DFT results

Compound & Symmetry & Method & Remark & Result & experiment \\
\hline
monoclinic GeVO(PO4) & P2_1/c, no. 14 & r2SCAN+U & - & highest magnetic moment on any atom 1.52 Bohr magnetons; magnetization 0.00 T; energy change from FM to the most stable non-FM ordering -1 meV per magnetic atom & - \\
orthorhombic W3O8 & Pbam, no. 55 & r2SCAN+U & - & highest magnetic moment on any atom 0.60 Bohr magnetons; magnetization 0.00 T; magnitude of the spin polarisation of the Fermi-level density of states 0.00 %; energy change from FM to the most stable non-FM ordering -52 meV per magnetic atom & - \\
monoclinic Li4FeSi2O7 & Cc, no. 9 & r2SCAN+U & the magnetic order is undecided & highest magnetic moment on any atom 3.33 Bohr magnetons; magnetization 0.33 T; energy change from FM to the most stable non-FM ordering 0.0 meV per magnetic atom & - \\
GdTiTaO6 & P312 & r2SCAN & the magnetic order is undecided & highest magnetic moment on any atom 6.88 Bohr magnetons; magnetization 0.71 T; energy change from FM to the most stable non-FM ordering 0.0 meV per magnetic atom & - \\
triclinic MnC6H2O4N2·2H2O & P-1, no. 2 & r2SCAN & - & highest magnetic moment on any atom 4.21 Bohr magnetons; magnetization 0.00 T; energy change from FM to the most stable non-FM ordering -1 meV per magnetic atom & - \\
tetragonal MgV4Os5 & P4/mmm, no. 123 & r2SCAN & the magnetic order is undecided & highest magnetic moment on any atom 0.25 Bohr magnetons; magnetization 0.05 T; magnitude of the spin polarisation of the Fermi-level density of states 15 %; energy change from FM to the most stable non-FM ordering 0.0 meV per magnetic atom & - \\
monoclinic Zn3Ni3Sb4O16 & P2_1/c, no. 14 & r2SCAN+U & the magnetic order is undecided & highest magnetic moment on any atom 1.67 Bohr magnetons; magnetization 0.08 T; energy change from FM to the most stable non-FM ordering -15 meV per magnetic atom & - \\
Gd2Zr2O7 & Fd-3m & r2SCANh & - & highest magnetic moment on any atom 6.88 Bohr magnetons; magnetization 0.00 T; energy change from FM to the most stable non-FM ordering -2 meV per magnetic atom & - \\
trigonal Ag2CrO2 & P-3m1, no. 164 & HSE06 & - & highest magnetic moment on any atom 2.42 Bohr magnetons; magnetization 0.50 T; energy change from FM to the most stable non-FM ordering 7 meV per magnetic atom & - \\
antiperovskite Mn3NiN & Pm-3m & r2SCAN & - & highest magnetic moment on any atom 3.08 Bohr magnetons; magnetization 0.00 T; magnitude of the spin polarisation of the Fermi-level density of states 0.00 %; energy change from FM to the most stable non-FM ordering -42 meV per magnetic atom & - \\
tetragonal Mn3P & I-4, no. 82 & r2SCAN & - & highest magnetic moment on any atom 3.41 Bohr magnetons; magnetization 0.00 T; magnitude of the spin polarisation of the Fermi-level density of states 0.00 %; energy change from FM to the most stable non-FM ordering -56 meV per magnetic atom & - \\
Ba3MnSb2O9 & C2/c & r2SCAN+U & - & highest magnetic moment on any atom 4.21 Bohr magnetons; magnetization 0.00 T; energy change from FM to the most stable non-FM ordering -13 meV per magnetic atom & ordered moment = 4.08 μB (for Mn, 2.3 K, powder neutron diffraction) \\
tetragonal CoPd2 & I4_1/amd, no. 141 & r2SCAN & - & highest magnetic moment on any atom 2.28 Bohr magnetons; magnetization 0.78 T; magnitude of the spin polarisation of the Fermi-level density of states 62 %; energy change from FM to the most stable non-FM ordering 37 meV per magnetic atom & - \\
orthorhombic La3ZnGe3 & Imm2, no. 44 & r2SCAN & the magnetic order is undecided & highest magnetic moment on any atom 0.18 Bohr magnetons; magnetization 0.00 T; magnitude of the spin polarisation of the Fermi-level density of states 0.00 %; energy change from FM to the most stable non-FM ordering -4 meV per magnetic atom & - \\
monoclinic Ag2CuFeO4 & C2/m, no. 12 & r2SCAN+U & - & highest magnetic moment on any atom 3.78 Bohr magnetons; magnetization 0.07 T; magnitude of the spin polarisation of the Fermi-level density of states 56 %; energy change from FM to the most stable non-FM ordering -14 meV per magnetic atom & - \\
orthorhombic YFe6Ga6 & Immm, no. 71 & r2SCAN & - & highest magnetic moment on any atom 2.47 Bohr magnetons; magnetization 0.83 T; magnitude of the spin polarisation of the Fermi-level density of states 46 %; energy change from FM to the most stable non-FM ordering 8 meV per magnetic atom & YFe6Ga6 (alloy, I4/mmm): ordered moment = 1.68 μB (for Fe, 15 K, neutron powder diffraction), saturation moment per atom = 0.6615 μB (magnetization) \\
orthorhombic Cr5B6 & Cmmm, no. 65 & r2SCAN & - & highest magnetic moment on any atom 1.48 Bohr magnetons; magnetization 0.00 T; magnitude of the spin polarisation of the Fermi-level density of states 0.00 %; energy change from FM to the most stable non-FM ordering -16 meV per magnetic atom & - \\
spinel CuCr2Te4 & - & r2SCAN & - & highest magnetic moment on any atom 3.10 Bohr magnetons; magnetization 0.36 T; magnitude of the spin polarisation of the Fermi-level density of states 37 %; energy change from FM to the most stable non-FM ordering 30 meV per magnetic atom & ordered moment = 3.1118 μB (spinel, for Cr, 4.2 K, B site), saturation moment per atom = 0.71 μB (approximate value) \\
Mn2TiO4 & P4322 & r2SCAN & - & highest magnetic moment on any atom 4.10 Bohr magnetons; magnetization 0.00 T; energy change from FM to the most stable non-FM ordering -72 meV per magnetic atom & ordered moment = 4.9 μB (α, for Mn, Mn I site, neutron diffraction); Mn2TiO4 (β, Fd-3m): saturation moment per atom = 0.071 μB \\
triclinic Cu11Nb6O26 & P-1, no. 2 & r2SCAN+U & - & highest magnetic moment on any atom 0.72 Bohr magnetons; magnetization 0.00 T; energy change from FM to the most stable non-FM ordering -9 meV per magnetic atom & - \\
rhombohedral MnGe2Se4 & R-3m, no. 166 & r2SCAN & - & highest magnetic moment on any atom 3.85 Bohr magnetons; magnetization 0.00 T; magnitude of the spin polarisation of the Fermi-level density of states 0.00 %; energy change from FM to the most stable non-FM ordering -35 meV per magnetic atom & - \\
tetragonal Mn4RuGa5 & P4/mmm, no. 123 & r2SCAN & - & highest magnetic moment on any atom 3.53 Bohr magnetons; magnetization 0.00 T; magnitude of the spin polarisation of the Fermi-level density of states 0.00 %; energy change from FM to the most stable non-FM ordering -97 meV per magnetic atom & - \\
tetragonal CeAg2Si2 & I4/mmm, no. 139 & r2SCAN & the magnetic order is undecided & highest magnetic moment on any atom 0.92 Bohr magnetons; magnetization 0.00 T; magnitude of the spin polarisation of the Fermi-level density of states 0.00 % & ordered moment = 0.93 μB (for Ce) \\
monoclinic Ni2Co(PO4)2 & P2_1, no. 4 & r2SCAN+U & - & highest magnetic moment on any atom 2.60 Bohr magnetons; magnetization 0.00 T; energy change from FM to the most stable non-FM ordering -6 meV per magnetic atom & - \\
triclinic K5Na3Nb5W3O24 & P1, no. 1 & r2SCAN & the magnetic order is undecided & highest magnetic moment on any atom 0.05 Bohr magnetons; magnetization 0.01 T; magnitude of the spin polarisation of the Fermi-level density of states 2 %; energy change from FM to the most stable non-FM ordering 1 meV per magnetic atom & - \\
Mn2CoAl & Fm-3m & r2SCAN & - & highest magnetic moment on any atom 3.37 Bohr magnetons; magnetization 1.87 T; magnitude of the spin polarisation of the Fermi-level density of states 9 %; energy change from FM to the most stable non-FM ordering 103 meV per magnetic atom & Mn2CoAl (F-43m): saturation moment per atom = 0.4825 μB (polycrystal, spontaneous magnetisation from isotherms at 2 K up to 10 T) \\
La3PtSi2 & Pnma & r2SCAN & the magnetic order is undecided & highest magnetic moment on any atom 0.10 Bohr magnetons; magnetization 0.06 T; magnitude of the spin polarisation of the Fermi-level density of states 47 % & - \\
cubic RbUO3 & Pm-3m, no. 221 & r2SCAN+rVV10 & - & highest magnetic moment on any atom 0.93 Bohr magnetons; magnetization 0.00 T; energy change from FM to the most stable non-FM ordering -15 meV per magnetic atom & ordered moment = 0.2 μB (for U, roughly, at a low temperature, by neutron diffraction, on a powder) \\
monoclinic Ca8Mn3N8 & C2/m, no. 12 & r2SCAN & - & highest magnetic moment on any atom 3.20 Bohr magnetons; magnetization 0.04 T; magnitude of the spin polarisation of the Fermi-level density of states 99 %; energy change from FM to the most stable non-FM ordering -18 meV per magnetic atom & - \\
trigonal FeAl2S4 & P-3m1, no. 164 & r2SCAN+rVV10 & - & highest magnetic moment on any atom 3.41 Bohr magnetons; magnetization 0.00 T; energy change from FM to the most stable non-FM ordering -5 meV per magnetic atom & - \\
orthorhombic CaCo2Ga3 & Cmcm, no. 63 & r2SCAN & - & highest magnetic moment on any atom 1.46 Bohr magnetons; magnetization 0.00 T; magnitude of the spin polarisation of the Fermi-level density of states 0.00 %; energy change from FM to the most stable non-FM ordering -18 meV per magnetic atom & - \\
L21 Co2HfSn & - & r2SCAN & - & highest magnetic moment on any atom 1.23 Bohr magnetons; magnetization 0.39 T; magnitude of the spin polarisation of the Fermi-level density of states 100 %; energy change from FM to the most stable non-FM ordering 126 meV per magnetic atom & saturation moment per atom = 0.388 μB (at 4.2 or 5 K) \\